Simulation summary

Q: What does r2SCAN meta-GGA give for AgBa2GaO4 (space group P4/mmm)?
A: The V/N is 16.4 Å3/atom.

Q: What does DFT (PBE) give for the potassium vanadium sulfide KVS₂ (space group I-42d, no. 122)?
A: The V/N is 26.9 Å3/atom.

Task: estimate the r2SCAN meta-GGA result for Ca₂SiB₇ (space group Cmmm, no. 65).
Answer: V/N 12.3 Å3/atom

Q: What does r2SCAN meta-GGA give for the silver iodide AgI (space group P4₂/mmc, no. 131)?
A: The V/N is 36.2 Å3/atom.
Experimentally, AgI (P6mm) has a volume of 34.45 Å³/atom (diffraction).

Q: What does r2SCAN meta-GGA give for MnCa₄BN₆ (space group I-42m, no. 121)?
A: The V/N is 16.2 Å3/atom.

Task: estimate the r2SCAN meta-GGA result for the nickel vanadium selenide NiVSe₂ (space group P2/c, no. 13).
Answer: V/N 17.3 Å3/atom

Q: What does r2SCAN meta-GGA give for the lanthanum palladium zinc germanide LaPdZn₄Ge₂ (space group P4/mmm, no. 123)?
A: The V/N is 18.6 Å3/atom.

Q: What does r2SCAN meta-GGA give for Na₂Au₉Zn₈ intermetallic (space group R-3m, no. 166)?
A: The V/N is 17.8 Å3/atom.

Q: What does r2SCAN+rVV10 give for GaNaSe₂S₂ (space group P1, no. 1)?
A: The V/N is 24.0 Å3/atom.

Q: What does r2SCAN meta-GGA give for the lithium neodymium oxide LiNdO₂ (space group Cmcm, no. 63)?
A: The V/N is 13.3 Å3/atom.

Q: What does DFT (PBE) give for NiBO₃ (space group R-3, no. 148)?
A: The V/N is 8.5 Å3/atom.

Task: estimate the DFT (PBE) result for the nickel chromium telluride NiCr₂Te₄ (space group C2/m, no. 12).
Answer: V/N 22.7 Å3/atom